Simulation summary

- trigonal Ge3S2Te (space group P-3m1, #164): HSE03 calculated lowest direct band-gap energy E_dir 0.402 eV
- SbO2 (space group Pna21): HSEsol calculated lowest direct band-gap energy E_dir 3.108 eV [experimental value: band gap = 3.26 eV (powder, UV-vis absorption at room temperature)]
- CdI2-type tin diselenide: r²SCANh calculated lowest direct band-gap energy E_dir 1.719 eV [experimental value: smallest direct gap = 1.62 eV (optical measurement)]
- tetragonal CaSc2Si2 (space group P4mm, #99): PBE calculated lowest direct band-gap energy E_dir 0.536 eV
- tetragonal ordered In0.5Al0.5P (space group P-4m2, #115): LDA calculated lowest direct band-gap energy E_dir 1.395 eV [experimental value: In0.5Al0.5P (alloy, F-43m): smallest direct gap = 2.61 eV (film, 6e+17 carriers per cm³, p-type cladding layer in laser structure, photoreflectance)]
- trigonal InGa3Al2N6 (space group P3m1, #156), biaxially strained by -1.2% in the (0001) plane: WC calculated lowest direct band-gap energy E_dir 0.877 eV
- BaMgC2O6 (space group R-3m), +1.5% biaxial strain in the (10-10) plane: HSE06@PBE calculated lowest direct band-gap energy E_dir 6.232 eV
- monoclinic TiSi2O6 (space group C2, #5), biaxially strained by +0.75% in the (001) plane: PBE calculated lowest direct band-gap energy E_dir 4.210 eV
- monoclinic ordered Cd0.75Hg0.25Se (space group Pm, #6): HSE06@PBE calculated lowest direct band-gap energy E_dir 1.010 eV
- Pb2TiHfO6 (space group Pmm2): HSEsol calculated lowest direct band-gap energy E_dir 3.681 eV
- wurtzite aluminum arsenide (space group P63mc, #186), +0.75% axial strain in the [1-100] direction: GW (G0W0 from PBEsol) calculated lowest direct band-gap energy E_dir 2.522 eV [experimental value: unstrained AlAs (zincblende, F-43m): smallest direct gap = 3.14 eV (300 K, transmission)]
- cubic Sn3N4 (tin nitride) (space group I-43d, #220): LDA calculated lowest direct band-gap energy E_dir 0.316 eV [experimental value: Sn3N4 (γ, spinel, Fd-3m): band gap = 1.55 eV]
- β-Si3N4 (space group P63/m), +2% uniaxial strain along [11-20]: PBE0@PBE calculated lowest direct band-gap energy E_dir 6.701 eV [experimental value: unstrained Si3N4 (γ, spinel, Fd-3m): band gap = 5.05 eV]
- wurtzite CdS (space group P63mc), at 2 GPa: HSE06@PBE calculated lowest direct band-gap energy E_dir 2.088 eV [experimental value: CdS (hexagonal, P63mc) at ambient pressure: band gap = 2.42 eV]
- orthorhombic LiAgF2 (space group Pmn21, #31): HSE06@PBE calculated lowest direct band-gap energy E_dir 3.402 eV
- trigonal ordered InSe0.5S0.5 (space group P-3m1, #164), biaxially strained by +1% in the (0001) plane: GLLB-SC calculated lowest direct band-gap energy E_dir 1.091 eV
- ScIn2AlN4 (space group C2/m): PBE calculated lowest direct band-gap energy E_dir 1.863 eV
- stannite-type CZTSe, 4 GPa: r²SCAN (remark: doubtful: the gap is so narrow that the bands may be crossed or inverted) calculated lowest direct band-gap energy E_dir 0.066 eV [experimental value: Cu2ZnSnSe4 (kesterite, I-4) at ambient pressure: band gap = 1.05 eV (300 K, direct)]
- 3R-molybdenum disulphide, biaxially strained by +0.75% in the (0001) plane: rev-vdW-DF2 calculated lowest direct band-gap energy E_dir 1.643 eV
- orthorhombic PbHg2Zn2S5 (space group Imm2, #44): r²SCAN calculated lowest direct band-gap energy E_dir 1.550 eV
- LiBiWO6 (space group Imma): HSE06@PBE calculated lowest direct band-gap energy E_dir 2.907 eV
- orthorhombic Pb2LaNbO6 (space group Pmm2, #25): PBE0@PBE calculated lowest direct band-gap energy E_dir 3.839 eV
- tetragonal ordered Sc0.8Ga0.2N (space group I4/mmm, #139), fixed Sc4InN5 cell: HSE06+D3(BJ)-ATM calculated lowest direct band-gap energy E_dir 1.305 eV
- cubic Cs2LiLaI6 (space group Fm-3m, #225): PBE calculated lowest direct band-gap energy E_dir 3.014 eV